Computed values

Calculations on Zn3CoN [P4/mmm, tetragonal] (-1% axial strain in the [001] direction) with PBEsol yield a net moment of 0.1 μB per atom.
With HSE06, we obtain for InAu2AsS4 [P1] (at 2 GPa) a computed band gap of 1.2 eV.
With PBEsol, we obtain for MgZn5S3Se3 [P3m1, trigonal] ((0001) biaxial strain, ε = +1.2%) a static permittivity of 9.
Calculations on Hf4Pd [I4/mmm, tetragonal] with r2SCAN yield a density of states within about 0.2 eV of the Fermi level of 0.932 states/eV per atom.
Calculations on Mg2CdZnTe4 [P-42m, tetragonal] with PBEsol+U yield a static permittivity of 10.
Calculations on InGa6P5As2 [R3m, rhombohedral] with r2SCAN (remark: without LO-TO splitting) yield a top optical phonon of 382 cm⁻¹.
With MACE-MPA-0 (machine-learned potential), we obtain for AgNi5 [Pmmm] a volume of 12 Å³ per atom.
With PBEsol, we obtain for YNi2Ga [R-3m, rhombohedral] a volume of 16 Å³ per atom.
Calculations on La2IrCuC [P4/mmm, tetragonal] with r²SCAN+rVV10 yield a density of states within about 0.2 eV of the Fermi level of 0.402 states/eV per atom.
Calculations on YMgLa2 [Fm-3m, cubic] with MS-PBEl yield a computed band gap of 0.0 eV.
With sX-LDA, we obtain for VClBr3 [Pmn2_1, orthorhombic] (at a pressure of 2 GPa) a net moment of 0.2 μB per atom.
With HSE06, we obtain for BeZn2CdSeTe3 [Pm] (remark: doubtful: it includes the strain energy of another functional's geometry) an energy of mixing from BeZn3SeTe3 and BeCd3SeTe3 in the Amm2 structure of 12.64 meV/atom.
With rVV10, we obtain for Zn2SCl2 [P-3m1, trigonal] a lowest optical phonon at the zone centre (negative if imaginary) of -34.27 cm⁻¹.
With HSE12, we obtain for GaGe2P [I-42d] a computed smallest direct gap of 1.418 eV.
With PBEsol, we obtain for W3Ru5 [P-6m2, hexagonal] a density of states within about 0.2 eV of the Fermi level of 0.881 states/eV per atom, a shear modulus (Hill average) of 142.5 GPa, a Young's modulus (Hill average) of 373.6 GPa, an elastic constant C11 of 515.3 GPa, an elastic constant C12 of 267.7 GPa and an elastic constant C13 of 195.4 GPa.
Calculations on TiNbMoIr [F-43m] with PBEsol yield a density of states within about 0.2 eV of the Fermi level of 0.398 states/eV per atom, a mean Fermi velocity of 3.916 10⁵ m/s, a shear modulus (Hill average) of 114.5 GPa, a Young's modulus (Hill average) of 297.3 GPa, an elastic constant C11 of 448.4 GPa and an elastic constant C12 of 143.4 GPa.
Calculations on FePtCoNi5 [P4/mmm, tetragonal] with PBEsol+DMFT yield a largest lasting moment of a d shell in the paramagnet of 2.562 μB and a largest instantaneous moment of a d shell of 2.775 μB.
With PBEsol, we obtain for NaLiCa2AsP [Pm, monoclinic] (2/2 superlattice) (remark: doubtful) a hole mass (harmonic mean over directions) of 2.392 m_e.
Calculations on ZnScAlSSe3 [P1, triclinic] with PBEsol yield a mean electron mass of 0.76 electron masses.
Calculations on B2Al4P5As [P3m1, trigonal] with AM05 yield a volume of 18 Å³ per atom.
With SOGGA, we obtain for Lu2ZnIn [P4/mmm, tetragonal] a volume of 22 Å³ per atom.
Calculations on In3GaS3Se3 [R3, rhombohedral] (-3% (0001) biaxial strain, out-of-plane dimension fixed) with HSE12 yield a computed smallest direct gap of 1.063 eV, an energy relative to the unstrained cell of 27.95 meV/atom and a mean in-plane stress, positive in tension of -7.034 GPa.
With PBEsol, we obtain for In4AlPAs4 [R3m, rhombohedral] (-3% axial strain in the [11-20] direction) a lowest optical phonon at the zone centre (negative if imaginary) of 31.56 cm⁻¹.
Calculations on Ga3AlPAs3 [R3m, rhombohedral] ((11-20) biaxial strain, ε = -2.4%) with r2SCAN yield a lowest optical phonon at the zone centre (negative if imaginary) of 52.14 cm⁻¹.
With HSE06, we obtain for RbYIn2F6 [R3, rhombohedral] (at a pressure of 6 GPa) (remark: without LO-TO splitting) a top optical phonon of 476 cm⁻¹.
Calculations on TiP2S6 [R3, rhombohedral] with rVV10 yield a bulk modulus of 23 GPa.
With PBEsol, we obtain for Hf2NbC3 [P-3m1] (+1.6% uniaxial strain along [0001], other dimensions held) (remark: without LO-TO splitting) a top optical phonon of 631 cm⁻¹.
Calculations on Cs2CoS2F [P-3m1, trigonal] (+2.25% strain along the [0001] axis, no transverse cell relaxation) with PBEsol yield a lowest optical phonon at the zone centre (negative if imaginary) of 45.68 cm⁻¹.
Calculations on Ba2RuInO6 [Fm-3m, cubic] with PBEsol (remark: not the ground state) yield a volume of 14 Å³ per atom. Experimentally, Ba2RuInO6 (P-3m1) has a volume of 14.34 Å³/atom (diffraction).
Calculations on elpasolite Cs2AgBiBr6 ((001) biaxial strain, ε = +1%) with M11 yield a computed smallest direct gap of 7.851 eV. Experimentally, Cs2AgBiBr6 (Fm-3m) has a smallest direct gap of 2.5 eV (film, optical absorption).
With MS1, we obtain for SnCd3Te4 [I-42m, tetragonal] a mean electron mass of 0.26 electron masses.
Calculations on Ca2Ge [Fm-3m] (+1.5% biaxial strain in the (001) plane, other dimensions held) with PET-OMat-S (machine-learned potential) yield an energy relative to the unstrained cell of 3.643 meV/atom and a mean in-plane stress, positive in tension of 1.219 GPa.